Computed values

crystal; space group; system; functional; result; experiment
Pb2IClF2; No. 129; -; r2SCAN+rVV10; V/N 23.2 A^3/atom; -
YAlC; No. 63; -; r2SCAN; V/N 17.9 A^3/atom; -
wurtzite-stannite Cu2MgSiSe4; -; -; r2SCAN+rVV10; "crystal density 4.74 g/cc; energy relative to competing phases 21 meV atom⁻¹; energy of cohesion 3.83 eV atom⁻¹"; density = 4.676 g/cm³ (orthorhombic, single crystal, calculated from X-ray cell)
Ga4SnSb2Se; No. 121; temperature: 300, mass of: Se, mass: 127.6; Boltzmann equation in r2SCAN+rVV10, with Se's mass set to 127.6; "wave-like tunneling fraction of the lattice thermal conductivity at 300 K from the Boltzmann transport equation in r2SCAN with the mass of one element altered 1.03 %; four-phonon contribution to the total scattering rate of heat-carrying phonons at 300 K with one element's mass modified (BTE, r2SCAN) 12.7 %; mean free path above which phonons carry half of the heat at 300 K (Boltzmann transport equation, r²SCAN, altered mass for one element) 233.1 nm; κ_ph,a (300 K, r2SCAN BTE, modified mass for one atomic species) 12.65 W/(m·K); b-axis lattice thermal conductivity at 300 K (BTE, r2SCAN) with the atomic mass of one element changed 12.65 W/(m·K); phonon thermal conductivity in the c direction at 300 K from the BTE with r2SCAN force constants and one element assigned a different mass 11.14 W/(m·K)"; -
Zr2ZnN; No. 194; -; r2SCAN; "crystal density 6.67 g/cc; energy relative to competing phases 113 meV atom⁻¹; energy of cohesion 5.47 eV atom⁻¹; electronic DOS g(E_F) 0.38 per eV per atom"; -
MnV2TeO7; No. 2; gap: own, wavelength: 365, period: 100, width: 30, height: 150; Meep, on r2SCAN; "wire-grid polarizer extinction ratio at 365 nm 4.9 dB; transmission of the wire grid at 365 nm 83 %"; -
InNb3O9; No. 4; -; DD-r2SCANH with spin-orbit coupling; calculated band gap 4.83 eV; -
SrCdS2; Pnma; -; r2SCAN; V/N 24.5 A^3/atom; -
HfMn3Pd12 (100); No. 123; -; r2SCAN; surface energy σ 1.76 J m⁻²; -
Zn3InGaO6; No. 160; -; r2SCAN; "shear modulus 54 GPa; elastic modulus (E) 147 GPa"; -
2H-niobium diselenide; -; -; r2SCAN; V/N 23.5 A^3/atom; volume = 21.44 Å³/atom (diffraction)
ZnIn2SnP4; No. 121; -; derived from AMSET without the carriers' screening of phonons (r2SCAN's bands fitted to HSE06's, with spin-orbit coupling), and from the phonons' Boltzmann equation (r2SCAN+rVV10); ZT_max (n-type, T = 600 K, κ_ph scaled from 300 K) 0.0346; -
Pd2In3 (01-11); No. 164; -; r2SCAN; workfunction 4.21 eV; -
HfTiIr (114); No. 107; -; r2SCAN; surface energy σ 2.08 J m⁻²; -
Ba3Lu2O6; No. 139; -; PBEsol; V/N 17.6 A^3/atom; -
wurtzite-derived Mg2PN3; -; -; r2SCAN's harmonic phonons, and in part a learned potential's expansion of a structure that it relaxed and DFT didn't; "zero-point renormalization of the band gap (r2SCAN phonons) -499 meV; band-gap shift ΔE_g at 300 K from the static-lattice value, using r2SCAN phonons -605 meV; band gap temperature coefficient near 300 K (r2SCAN phonons) -0.692 meV/K"; -